DFT results

[DFT-r2SCAN] Al1 Co4 Ni1 Pt4 in No. 65: net moment = 0.95 μB per atom
[DFT-PBEsol] Hf1 Ru2 Si2 in No. 139, (100)-oriented surface, 8.1 Å film: surface energy = 2.60 J/m²
[DFT-PBEsol] Co1 Ni2 Si10 Ti2 in No. 166, neutral Ti-on-Si antisite defect (next to 1 Ni, 3 Si and 3 Ti), 45-atom cell: density of states within about 0.4 eV of the Fermi level = 0.377 states/eV per atom, spin polarisation near the Fermi level = -3.69 %, net spin moment of the cell = 2.483 μB, largest spin moment on one atom = 1.073 μB
[MACE-MPA-0 (machine-learned potential)] Hf1 Pt1 Si1 in No. 62, Zn replacing Pt, 1 in 8: substitution energy = 1.86 eV
[DFT-r2SCAN] Au1 Ga2 Ti1 in No. 123: density of states within about 0.4 eV of the Fermi level = 0.451 states/eV per atom
[SOGGA] Rh5 Ru1 Y6 in No. 65, (010)-oriented surface, 21.5 Å film: work function = 3.60 eV
[r2SCAN+D3(BJ)+SOC] La4 Sr1 in No. 139, (110)-oriented surface, 7.8 Å film: work function = 2.71 eV
[PBEsol+DMFT] 6H-BaFeO3 in No. 194: largest lasting moment of a d shell in the paramagnet = 4.503 μB, largest instantaneous moment of a d shell = 4.557 μB
[r2SCAN+rVV10] rutile VO2: density of states within about 0.4 eV of the Fermi level = 0.459 states/eV per atom, spin polarisation near the Fermi level = 99.54 %, largest spin moment on one atom = 0.954 μB
[MS0] Ca2 Fe1 N2 in No. 12, S replacing N (next to 2 Fe), 1 in 12 (remark: not the ground state; doubtful: it includes the strain energy of another functional's geometry): substitution energy = -1.14 eV
[MS0] Cl6 Cs2 Se1 in No. 225, (110)-oriented surface, 7.3 Å film: electron affinity = 3.54 eV
[DFT-r2SCAN] Fe1 Li1 O6 Pb2 in No. 146, neutral Li-on-Pb antisite defect (site 1 of 2), 40-atom cell, from the pure elements (remark: doubtful: the cell may not be fully relaxed): defect formation energy = -0.43 eV
[DFT-r2SCAN] In2 Ir1 O6 in No. 58, (100)-oriented surface, 10.0 Å film: work function = 6.51 eV
[DFT-PBEsol] Ba3SnCl2 in Immm: energy of formation = -1.56 eV per atom
[DFT-PBEsol] Mn1 Sn2 in No. 140, Lu replacing Sn, 1 in 16 (remark: doubtful): substitution energy = -0.66 eV
[DFT-r2SCAN] C1 Hf1 N4 Y4 in No. 87: density = 7.029 g/cm³, mean distance to the nearest neighbour = 2.360 Å, lattice constant a = 7.678 Å, lattice constant c = 4.826 Å, mean distance from N to its 6 nearest neighbours = 2.425 Å, mean distance from C to its 6 nearest neighbours = 2.423 Å
[optB88-vdW] Co1 Rh2 W1 in No. 40: density of states within about 0.2 eV of the Fermi level = 0.753 states/eV per atom, spin polarisation near the Fermi level = -1.10 %, largest spin moment on one atom = 0.533 μB
[r2SCAN+rVV10] Cd1 O1 in No. 194, (0001)-oriented surface, 9.5 Å film: surface energy = 0.79 J/m² [expt.: Cd1 O1 (Fm-3m): mean surface energy 0.5 J/m² (rough surface enthalpy from heat of dissolution of powder, heat of solution calorimetry)]
[PET-OMat-S (machine-learned potential)] Co3Si in P63/mmc, Mg substituting for Co, 1 in 18: substitution energy = 0.74 eV
[DFT-HSE06] Ge3 Ti2 Zn1 in No. 38, (010)-oriented surface, 5.5 Å film: computed band gap = 0.00 eV
[DFT-r2SCAN] ordered Cs0.5Na0.5CdSb in No. 164, (11-20)-oriented surface, 9.7 Å film: ionization potential = 3.63 eV
[DFT-PBEsol] Ni1 Si1 Zr1 in No. 186, (11-20)-oriented surface, 6.0 Å film (remark: doubtful: the cells may differ in a second way, such as a distortion that only some of them made, so their differences needn't come from the stated change): surface energy = 2.34 J/m²
[DFT (LDA)] CsMgZn3P3 in Pmm2: hole mass (harmonic mean over directions) = 0.377 m_e
[r2SCAN+rVV10] Sc3PdAg3O8 in C2/m, neutral Sc vacancy (site 2 of 2), 30-atom cell: net spin moment of the cell = 3 μB, largest spin moment on one atom = 0.649 μB
[DFT-PBEsol] CaF2-type NiSi2, Re replacing Si, 1 in 32 (remark: doubtful): substitution energy = 1.04 eV
[r2SCAN+rVV10] Cr1 P1 Pd5 in No. 123, neutral vacant P site, 28-atom cell: density of states within about 0.4 eV of the Fermi level = 0.745 states/eV per atom, spin polarisation near the Fermi level = 45.62 %, net spin moment of the cell = 13.1 μB, largest spin moment on one atom = 3.446 μB
[DFT-PBEsol] Pt12 Sc1 Y3 in No. 123, Ca replacing Y (site 2 of 2), 1 in 6: density of states within about 0.4 eV of the Fermi level = 0.655 states/eV per atom
[optB88-vdW] Hf2PdH2 in I4/mmm, neutral Hf vacancy, 25-atom cell: density of states within about 0.4 eV of the Fermi level = 0.545 states/eV per atom
[HSE12+SOC] Bi1 O8 V2 Y1 in No. 119, (100)-oriented surface, 10.8 Å film: computed band gap = 4.26 eV [expt.: bulk Bi0.5Y0.5VO4 (alloy, I41/amd): band gap 2.7 eV (diffuse reflectance onset)]
[DFT-PBEsol] Y3PtZn2 in P-3m1: lowest optical phonon at the zone centre (negative if imaginary) = 53.10 cm⁻¹
[DFT-r2SCAN] Al8 C3 N4 in No. 166, Si replacing Al (next to 3 C), 3.12% Si: lattice constant a = 3.206 Å, lattice constant c = 55.17 Å, mean distance from the doped site to its 3 nearest neighbours = 1.831 Å, change in volume per atom = -0.795 %
[BEEF-vdW] Pd1 S8 V4 in No. 119: density of states within about 0.4 eV of the Fermi level = 0.967 states/eV per atom